Calculated properties

palmierite-type strontium orthovanadate, neutral O vacancy by r2SCAN => vacancy-induced change in total magnetic moment 0.00 μB
CuZn₂ScS₄ (P3m1) by r2SCAN => D_calc 4.05 g/cm3, cohesive energy 4.06 eV/atom
CeOs₂RhB₂ (Cmmm) by r2SCAN => E_f -0.55 eV/atom
K₆Gd₄O₉ (P2/m) by r2SCANh => r2SCANh band gap 1.56 eV, r²SCANh direct–fundamental gap difference 0.00 eV
WO3 (Fd-3m) by r2SCAN => V/N 16.8 Å^3/atom; vs measured: WO3 (P21/c): volume = 13.24 Å³/atom (diffraction)
KRhPb₄ (P4/nbm) by PBE => D_calc 8.25 g/cm3, cohesive energy 3.20 eV/atom, electronic density of states at the Fermi level N(EF) 0.25 per eV per atom
ErLuCl₆ (Amm2) by HSE06 (remark: 4f levels left out) => calculated minimum direct band gap 5.10 eV
1×10¹³ cm⁻³ Si-doped GaAs with −0.31% lattice strain by VASP (r2SCAN) => binding energy Eb 25.7 meV, RMS radius 3.82 nm, freezeout temperature 33.3 K
WS₂ with 10^20.6 niobium dopant atoms per cubic centimetre, synthesized at 850 °C with the anion share set to 0.7 by our DFT code (r2SCAN) => common logarithm of the number of holes per cubic centimeter 20.60, dopant chemical potential relative to saturation -0.0286 eV
BSe (boron monoselenide) (R3m) by r2SCAN+D4 => D_calc 4.56 g/cm3
Ni4SnBi (I4/mmm) by r2SCAN => D_calc 9.71 g/cm3, cohesive energy 4.09 eV/atom, electronic density of states at the Fermi level N(EF) 0.423 per eV per atom
complex of a 4-fold coordinated vacancy with neighboring Sn and Ta atoms in polar HfO₂ under Δμ(O) = −1 eV conditions by VASP (PBEsol, Makov-Payne) => trap depth Et for the first electron 2.51 eV, optical depth of the first trapped electron 3.75 eV, effective correlation energy U_eff -0.478 eV